Simulation summary

Formula  Symmetry  System  Theory  Remark  Volume [Å^3/atom]  expt.
tetragonal Cu3 Mn3 Sn2  P4mm  -  PET-OMat-S (machine-learned potential)  -  14.6  -
tetragonal Ge1 O8 Si1 Sn2  I-4  -0.8% isotropic strain within the (110) plane  rigid-ion Morse (force field)  -  10.4  -
trigonal Cd1 S1 Se1 Zn1  P3m1  at 4 GPa  MACE-MPA-0+D3(BJ) (machine-learned potential)  -  22.4  -
LaLuCO  R3m  -1.5% uniaxial strain along [0001]  DFT (PBEsol)  -  15.9  -
HfZr3O8  Amm2  -  rev-vdW-DF2  -  11.2  -
hexagonal GeSb4Te7  P-3m1  +2% biaxial strain in the (0001) plane  rVV10  -  33.7  -
tetragonal Ga1 N2 Sc1  P4/mmm  -  SCAN  -  10.6  -
MoCTe  Cmc21  -  PBE+D3(BJ)  -  16.5  -
trigonal Ge1 Sc4 Te7  P-3m1  -  rev-vdW-DF2  -  29.2  -
Pb3S2Se  P-3m1  +0.8% biaxial strain in the (0001) plane  DFT-LDA  -  26.1  -
CsCl-type YZn  -  -  DFT (PBEsol)  -  21.6  volume = 22.56 Å³/atom (diffraction)
monoclinic As1 B1 Mn1 Ni1  Pm  at 6 GPa  DFT (PBEsol)  -  10.8  -
trigonal Ga1 Ge2 S5 Sc1  P3m1  at 8 GPa  rev-vdW-DF2  -  17.8  -
trigonal Ge2 Sc2 Te5  P-3m1  -  r2SCAN+rVV10  -  28.5  -
rhombohedral Cd1 Pb1 Se1 Te1  R3m  uniaxial strain ε = -1.6% along [0001]  PET-OMat-S (machine-learned potential)  -  29.2  -
MgZn3O4  P-4m2  +4.5% uniaxial strain along [110]  r2SCAN+rVV10  -  11.8  -
PtCdPb  F-43m  -  SCAN  -  22.8  -
trigonal Al2 Eu1 Si2  P-3m1  uniaxial strain ε = +1% along [0001]  DFT (PBE)  -  21.4  unstrained Al2 Eu1 Si2 (P-3m1): volume = 21.98 Å³/atom (293 K, diffraction)
orthorhombic Mo1 Pt2 Si3  Pmc21  uniaxial strain ε = -0.5% along [001]  PET-OMAD-S (machine-learned potential)  -  14.5  unstrained Mo1 Pt2 Si3 (Pmc21): volume = 14.57 Å³/atom (293 K, diffraction)
monoclinic Li1 Nb1 Se3  C2/c  -  PET-MAD-S 1.6 (machine-learned potential)  -  21.9  -
monoclinic Li1 Nb1 O3  C2/m  -  DFT (PBEsol)  -  11.9  Li1 Nb1 O3 (R3c): volume = 10.62 Å³/atom (300 K, diffraction)
trigonal C3 Ge2 Pb3 Sn2  P3m1  -  vdW-DF-C09  -  22.6  -
orthorhombic C1 N4 Ti4 V1  Immm  +1.6% isotropic strain within the (001) plane  r2SCAN meta-GGA  -  9.7  -
tetragonal Pb1 Se1  I4/mmm  -  rVV10  -  30.3  Pb1 Se1 (Fm-3m): volume = 28.45 Å³/atom (120 K, diffraction)
tetragonal Ba1 Ca1 O6 Sn2  P4/mmm  -  DFT (PBE)  -  14.1  -
CuSbTe2  R3m  at 2 GPa  PET-MAD-S 1.6 (machine-learned potential)  doubtful: it relaxed to a cell whose proportions differ from the given one's by over 8%  30.3  -
orthorhombic Al3 As3 B1 Sb1  Ima2  -  DFT (PBEsol)  -  21.8  -
Pb3ZrTi2O9  Pmm2  -2% biaxial strain in the (100) plane  PET-MAD-S 1.6 (machine-learned potential)  -  13.2  -
tetragonal Ge1 La1 Ti1  P4/nmm  -  MACE-MPA-0 (machine-learned potential)  -  23.0  -
Nb6ZnSn  Pm-3  -  DFT (PBE)  -  18.1  -
tetragonal Hg1 K1 O2 Rb1  I4mm  uniaxial strain ε = -2.4% along [001]  PET-OMAD-S+D3(BJ) (machine-learned potential)  -  21.3  -
tetragonal Ag1 Cu1 S1  P4/nmm  -  DFT (PBEsol)  -  15.3  Ag1 Cu1 S1 (Pmc21): volume = 17.58 Å³/atom (13 K, diffraction)